| Crystal | Space group | Case | Method | Result | measured |
|---|---|---|---|---|---|
| SrSeS | Cmcm | cell parameters taken from BaSeS | LDA | theoretical min. direct gap 0.478 eV | - |
| gamma-Si3N4 | Fd-3m | +3% biaxial strain in the (111) plane, other dimensions held | sX-LDA | theoretical min. direct gap 3.851 eV; total energy per atom referenced to zero strain 39.64 meV per atom; average in-plane stress (tensile positive) 25.46 GPa | unstrained Si3N4 (cubic spinel, Fd-3m): band gap 4.8 eV (powder, soft X-ray absorption and emission spectroscopy) |
| Sr$_4$Sb$_2$O | I4mm | (001)-plane biaxial strain: +2.4%, cell clamped out of plane | LDA | theoretical min. direct gap 1.111 eV | - |
| InGa$_3$NP$_2$As | Pmm2 | under biaxial strain of -3% in the (001) plane | HSE06 | theoretical min. direct gap 0.601 eV | - |